DFT results

RaAl2S4 (Cccm) by r2SCAN+rVV10 -> calculated lowest direct bandgap 4.15 eV, calculated band gap with SOC 4.11 eV
black dioptase (CuSiO3) by HSE06 -> calculated lowest direct bandgap 4.31 eV [measured: band gap 3.52 eV (dehydrated dioptase, powder, 300 K, UV-VIS reflectance)]
KVO2(IO3)2 (P21/c) by r²SCAN -> calculated lowest direct bandgap 3.07 eV, calculated band gap with SOC 3.04 eV
Cu2InGaS4 (I-4) by HSE06 -> calculated lowest direct bandgap 1.67 eV, calculated band gap with SOC 1.66 eV